{"compound": "CsCoCl3", "space_group": "Pm-3m", "method": "r2SCAN+U+rVV10", "formation energy [eV/atom]": -1.58}
{"compound": "LiSrSb", "space_group": "F-43m", "method": "r2SCAN", "formation energy [eV/atom]": -0.98}
{"compound": "alpha-LiNH2", "space_group": "I-4", "method": "PBE", "formation energy [eV/atom]": -0.50, "expt.": "formation enthalpy = -179.5 kJ/mol, or -0.4651 eV/atom (single crystal, 298 K)"}
{"compound": "La3CrAs5", "space_group": "No. 193", "method": "PBE", "formation energy [eV/atom]": -1.04}
{"compound": "Sc2Ni3Ge", "space_group": "No. 194", "method": "PBE", "formation energy [eV/atom]": -0.66}
{"compound": "Li10Ti3Si2O15", "space_group": "No. 9", "method": "r2SCAN", "formation energy [eV/atom]": -2.77}
{"compound": "RbOH·2H2O", "space_group": "No. 107", "method": "PBEsol", "formation energy [eV/atom]": -1.22, "expt.": "RbOH(H2O)2 (phase not stated): formation enthalpy = -250.8 kcal/mol, or -1.208 eV/atom (298 K)"}
{"compound": "LaNi2Sn2", "space_group": "No. 139", "method": "r2SCAN", "formation energy [eV/atom]": -0.54}
{"compound": "(C2N4Cl2)(Cl2)", "space_group": "P-1", "method": "r2SCAN+D4", "formation energy [eV/atom]": 0.25}
{"compound": "LiMnMo2O8", "space_group": "No. 1", "method": "r2SCAN+U", "formation energy [eV/atom]": -2.02}
{"compound": "BaTiN2", "space_group": "No. 129", "method": "r2SCAN", "formation energy [eV/atom]": -1.52}
{"compound": "OsC3O3I2", "space_group": "No. 12", "method": "r2SCAN+D3", "formation energy [eV/atom]": -0.66}
{"compound": "ScCrHfO5", "space_group": "Cmc21", "method": "PBE", "formation energy [eV/atom]": -2.96}
{"compound": "Sr3Fe2O5I2", "space_group": "No. 139", "method": "r2SCAN", "formation energy [eV/atom]": -2.29}
{"compound": "LiMn2Cl6", "space_group": "No. 43", "method": "r2SCAN+U", "formation energy [eV/atom]": -1.55}
{"compound": "BaGeTeO6", "space_group": "P312", "method": "r2SCAN+rVV10", "formation energy [eV/atom]": -2.02}
{"compound": "ScVNiAl", "space_group": "No. 216", "method": "PBE", "formation energy [eV/atom]": -0.27}
{"compound": "Ge2RuI6", "space_group": "No. 12", "method": "r2SCAN+rVV10", "formation energy [eV/atom]": -0.23}
{"compound": "Na2LiPt3", "space_group": "No. 194", "method": "PBE", "formation energy [eV/atom]": -0.41}
{"compound": "CoV2O5F2", "space_group": "No. 12", "method": "r2SCAN+U", "formation energy [eV/atom]": -2.26}
{"compound": "skutterudite cobalt triarsenide", "space_group": "No. 204", "method": "r2SCAN", "formation energy [eV/atom]": -0.28}
{"compound": "Ba3Hf2O7", "space_group": "No. 139", "system": "non-spin-polarized", "method": "HSE06", "formation energy [eV/atom]": -3.33}
{"compound": "MnSnN2", "space_group": "I-42d", "method": "r2SCAN", "formation energy [eV/atom]": -0.17}
{"compound": "rhombohedral potassium niobate", "space_group": "No. 160", "method": "r2SCANh", "formation energy [eV/atom]": -2.78, "expt.": "KNbO3 (orthorhombic perovskite, Amm2): formation enthalpy = -1336 kJ/mol (powder, 298 K, oxide melt solution calorimetry with thermochemical cycle)"}